Calculated properties

Formula	Symmetry	Case	Functional	Remark	Result	measured
Co6 Ti1 W1	P4/mmm, tetragonal	+0.75% biaxial strain parallel to (001)	EAM (force field)	-	strain energy E_s 0.119 meV per atom; average of the two in-plane principal stresses (tension taken as positive) 0.168 GPa	-
ordered Al0.25Ga0.75P0.75As0.25	Cm, monoclinic	-	HSE06@PBE	-	calculated energy band gap 2.14 eV	-
Cd1 Hg3 Mg1 Te6 Zn1	P1, triclinic	uniaxial strain ∥ [010]: +1.2%	LDA	-	V/N 32.3 Å³ per atom	-
cubic antiperovskite Ca3NAs	-	-	PBE0@PBE	-	calculated smallest direct gap 2.398 eV	-
MgSiN2 (magnesium silicon nitride)	R3m, rhombohedral	keeping the MgGeN2 lattice	PW91	-	calculated energy band gap 0.73 eV	unstrained MgSiN2 (Pna21): band gap = 5.6 eV (X-ray emission and absorption)
Ag5 Cu1 Sn2	Immm, orthorhombic	+2.4% biaxial strain parallel to (010)	r2SCAN	-	DOS within ~0.2 eV of E_F 0.320 states/eV per atom	-
Fe1 Li1 Na1 O2	Cmc21, orthorhombic	-	PBE+U	-	ΔH_f -1.63 eV atom⁻¹	-
ordered ZnGa0.5Al1.5O4	Cm, monoclinic	uniaxial ε_[010] = +3%, ε_⊥ = 0	LDA	-	CBM effective mass 0.29 m₀	-
Cd1 Li2 Sn1	Fm-3m, cubic	-	PBE	-	DOS within ~0.2 eV of E_F 0.332 states/eV per atom; average Fermi velocity 9.535 10⁵ m/s	-
GeSi4C5	P3m1	-	r2SCAN	-	ΔH_f -0.21 eV atom⁻¹	-
C2 Si1 W1	P3m1, trigonal	+2.25% biaxial strain parallel to (0001)	PET-OMat-S (machine-learned potential)	-	strain energy E_s 14.63 meV per atom; average of the two in-plane principal stresses (tension taken as positive) 7.766 GPa	-
Nb1 O4 Sb1	P-1, triclinic	-	PBEsol	doubtful: it relaxed to a cell whose proportions differ from the given one's by over 8%; without LO-TO splitting	ω_max(Γ) 860 1/cm	-
tetragonal BaFe2As2	I4/mmm	-1.6% uniaxial strain along [001]	PET-OMat-S (machine-learned potential)	-	strain energy E_s 0.817 meV per atom; σ (uniaxial, tension positive) -0.905 GPa	-
ordered Mg0.5Hg0.5F2	Cmmm, orthorhombic	+1.6% biaxial strain parallel to (100)	LDA	-	V/N 13.5 Å³ per atom	-
TaTe2 (tantalum ditelluride)	R-3m, rhombohedral	-	PBE+D3(BJ)	-	ΔH_f -0.31 eV atom⁻¹	-
Pt2Mo-type VNi2	-	under 1.5 GPa	PBE	-	cell parameter a 2.529 Å; b 3.556 Å; unit cell dimension c 7.595 Å; theoretical density 8.186 g/cm³; average nearest-neighbor distance ⟨d_NN⟩ 2.517 Å; min. Ni–1NN distance 2.514 Å	VNi2 (Immm): a = 2.559, b = 3.549, c = 7.641 Å (diffraction, on the paper's own axes)
Ni3 Pt1	R-3m, rhombohedral	FM ordering	LDA	doubtful: it includes the strain energy of another functional's geometry	ΔH_f 0.07 eV atom⁻¹	-
Br1 Sb1 W1	P-6m2, hexagonal	-	rev-vdW-DF2	-	DOS within ~0.2 eV of E_F 0.782 states/eV per atom	-
Ti2InN MAX phase	-	uniaxial strain ∥ [0001]: +1.5%	PBEsol	-	DOS within ~0.2 eV of E_F 0.510 states/eV per atom	-
LiMgBO3 (lithium magnesium borate)	C2/c, monoclinic	-	PBEsol	without LO-TO splitting	ω_max(Γ) 1288 1/cm	-
Ge5 Si9	R3m, rhombohedral	-	MACE-MPA-0 (machine-learned potential)	-	V/N 21.4 Å³ per atom	-
MoS2 (molybdenum disulfide)	-	2D sheet, both in-plane lattice constants changed by -2.4%	REBO (force field)	without LO-TO splitting	ω_max(Γ) 506 1/cm	-
WMoS4	-	sheet, +2% biaxial strain in its plane	LDA	-	calculated energy band gap 1.26 eV	-
Bi1 K2 Nb1 O6	Fm-3m, cubic	-	MACE-MPA-0 (machine-learned potential)	-	lowest Γ-point phonon frequency excluding acoustic modes (imaginary reported as negative) 86.15 1/cm	-